DFT results

WSnO₄ (Pnna, No. 52)
functional: GGA-PBEsol
volume: 13.6 Å³/atom
experiment: volume 13.65 Å³/atom (diffraction)

HfAl₂Si (I4/mmm, No. 139)
functional: HISS+SOC
volume: 16.1 Å³/atom

CdZnGe2Bi4 (I-4)
functional: HSE
volume: 33.2 Å³/atom

Ti₄SnPN₂ (P6̄m2, No. 187)
functional: MACE-MPA-0 (machine-learned potential)
volume: 13.3 Å³/atom

MgI₂ (magnesium diiodide) (R3̄m, No. 166)
functional: rVV10
volume: 34.9 Å³/atom
experiment: MgI2 (P-3m1): volume 34.18 Å³/atom (150 K, diffraction)

AuAgF₆ (R3̄, No. 148)
functional: r2SCAN+SOC
volume: 16.9 Å³/atom

Sc₄PSe₃ (Pm3̄m, No. 221), +1% (111) biaxial strain
functional: r²SCAN
volume: 20.1 Å³/atom

Ga3AlN3Sb (Cm)
functional: HSE12s+SOC
volume: 14.3 Å³/atom

MoN (molybdenum mononitride) (P6₃/mmc, No. 194), pressurized to 6 GPa
functional: optB86b-vdW
volume: 9.8 Å³/atom
experiment: MoN (P63mc) at ambient pressure: volume 10.01 Å³/atom (diffraction)

In4Al3As2Sb5 (R3m), +1% uniaxial strain along [0001]
functional: MACE-MPA-0 (machine-learned potential)
volume: 31.6 Å³/atom

SnGe₄Si (Imm2, No. 44), pressurized to 1.5 GPa
functional: r²SCAN
volume: 23.7 Å³/atom

Cs₂PbCl₂At₂ (I4/mmm, No. 139), pressurized to 1.5 GPa
functional: HSE
volume: 42.4 Å³/atom